First-principles data

zeolite SSZ-24 (SiO₂) (P6/mcc) by r2SCAN (remark: has imaginary modes; without LO-TO splitting) → highest phonon wavenumber at q = 0 (without LO–TO splitting) 1263 1/cm [experimental value: SiO2 (rutile (stishovite), P42/mnm): highest zone-centre phonon = 967 cm⁻¹ (Raman scattering)]
Bi₅CuS₈ (C2) by HSE06 with spin–orbit coupling → Seebeck coefficient S (undoped, DOS scattering, 300 K) -545 uV/K, Seebeck coefficient S (undoped, DOS scattering, 600 K) -302 uV/K, Seebeck coefficient S (undoped, DOS scattering, 900 K) -221 uV/K
SrAg₂GeSe₄ (I222) by r2SCAN with spin–orbit coupling (remark: The undoped crystal's own electrons and holes change the coefficient by 10 μV/K or more up to 10¹⁹ per cm³ at 600 K and up to 10¹⁹ at 900 K, and the second set's often at heavier doping and lower temperature too. Those values hang on the gap, and on giving electrons and holes the same relaxation time. r2SCAN usually makes a gap too narrow. HSE06 gives these bands a gap of 0.73 eV) → Seebeck coefficient along a at zero doping and T = 300 K 86 uV/K, Seebeck coefficient along a at zero doping and T = 600 K 21 uV/K, Seebeck coefficient along a at zero doping and T = 900 K 5 uV/K, S_b (undoped, 300 K) 121 uV/K, S_b (undoped, 600 K) 63 uV/K, S_b (undoped, 900 K) 55 uV/K
inverse perovskite Sr₃GeO (Pnma) by r2SCAN+rVV10 (remark: without LO-TO splitting) → highest phonon wavenumber at q = 0 (without LO–TO splitting) 371 1/cm
KSrPuF6 (P-31c) by r2SCAN → volume per atom 20 Å³ per atom
Ga₂P₃O₉F₃ (P6₃/m), mobile holes (h⁺) by HSE06 with spin–orbit coupling (remark: The holes are so heavy that they may hop rather than move in bands, which the calculation assumes) → Seebeck coefficient at 300 K and a carrier concentration of 1e+18 cm⁻³ 788 uV/K, Seebeck coefficient at 300 K and a carrier concentration of 1e+19 cm⁻³ 589 uV/K, Seebeck coefficient at 300 K and a carrier concentration of 1e+20 cm⁻³ 391 uV/K, Seebeck coefficient at 300 K and a carrier concentration of 1e+21 cm⁻³ 193 uV/K
W₂MoS₆ (P3m1) by r2SCAN+rVV10 (remark: without LO-TO splitting) → highest phonon wavenumber at q = 0 (without LO–TO splitting) 473 1/cm
Cs₂Te (Pnma) by r2SCAN+rVV10 → c_V(298 K) 0.189 J g⁻¹ K⁻¹